Simulation summary

Po₃TeSe₈ (P2/m) by rVV10 → Voigt–Reuss–Hill shear modulus 14.77 GPa, modulus of elasticity (Hill average) 38.47 GPa, ω_max(Γ) of the simulation cell 190.2 cm-1, formation energy referenced to the R3̄m phases of TeSe₂ and PoSe₂ 1.661 meV per atom, ν_VRH 0.302
orthorhombic TiPd martensite by r2SCAN → formation enthalpy -0.55 eV/atom
Sr₄SiGeO₈ (F222), sheared by +0.75% between the [100] and [001] axes by PET-OMat-S (machine-learned potential) (remark: without LO-TO splitting) → top zone-centre optical mode 845 cm-1
CaCu₂SiAs (I4mm) by PBEsol → bulk modulus 94 GPa
Be₃Cd₃S₅Se (P3m1) by r2SCAN → density ρ 4.152 g cm⁻³, mean NN distance 2.287 angstrom, lattice parameter along the a axis 3.790 angstrom, cell length c 19.41 angstrom, mean bond length between the Be site and its 4 nearest neighbours 2.250 angstrom
NiCuGa₂ (I4̄m2) by SCAN → electronic density of states near the Fermi level (within about 0.2 eV) 0.324 states/eV per atom, average Fermi velocity 7.106 10⁵ m/s
Fr₂Tl₂IBr₃ (Pm) by r2SCAN → cell volume per atom 46.1 Å³/atom
rhombohedral LaAlO3 (R-3c), +1.6% uniaxial strain along [0001] by PET-OMAD-S (machine-learned potential) → total energy per atom referenced to zero strain 3.343 meV per atom, longitudinal stress in uniaxial tension (+) or compression (−) 5.584 GPa
palladium, -0.8% (110) biaxial strain by LAK → cell volume per atom 16.3 Å³/atom; vs experimental value: unstrained Pd (Fm-3m): volume 14.71 Å³/atom (diffraction)
Hf2V3Mn (R-3m) by PBEsol (remark: without LO-TO splitting) → top zone-centre optical mode 328 cm-1
Na₃NbSe₄ (I4̄3m) by PBEsol (remark: without LO-TO splitting) → top zone-centre optical mode 295 cm-1
NaCl-type magnesium selenide, biaxially strained by +4.5% in the (110) plane, cell otherwise fixed by HSE06 → calculated band gap 2.28 eV; vs experimental value: unstrained MgSe (zinc blende, F-43m): band gap 4.05 eV (300 K)
RhSn (P6₃/mmc) by LDA → calculated band gap 0.00 eV
Rh₂Pd₃ (I4/mmm) by LDA → electronic density of states near the Fermi level (within about 0.2 eV) 1.885 states/eV per atom
Ag₂Rh₃Zn (P4/mmm), using the Ag₂Cu₃Zn cell parameters by PBEsol (remark: without LO-TO splitting) → top zone-centre optical mode 287 cm-1
La2SeSAt2 (Cm) by rVV10 → cell volume per atom 38.0 Å³/atom
triiron nitride (P6₃22) by HSE06 → magnetic moment per atom 2.42 μ_B/atom; vs experimental value: saturation moment per atom 1.49 μB (ε, 298 K)
MgRh₂Si (Fm3̄m) by PBEsol → total EPC strength λ 0.143, electron mean free path λ (300 K) 37.02 nm
YZn₂AlGa (F222) by HSE06 → cell volume per atom 18.3 Å³/atom
CsKZnSiTe₄ (I222) by N12 → electron effective mass 0.41 m_0
TiWCoCu (Pmmm) by vdW-DF3-opt2 → electronic density of states near the Fermi level (within about 0.4 eV) 0.905 states/eV per atom
Sb₂SO₆ (C2/c), -0.75% (010) biaxial strain by PBEsol → lowest ω_opt(Γ) (< 0 if imaginary) 57.59 cm-1, ⟨ε∞⟩ 4.819, static refractive index n(0) averaged over directions 2.195
Ta3Te (Pm-3n) by HSE06 (remark: doubtful: it includes the strain energy of another functional's geometry) → formation enthalpy -0.04 eV/atom
BaLa₂O₄ (Fd3̄m) by r2SCAN → electron effective mass 0.52 m_0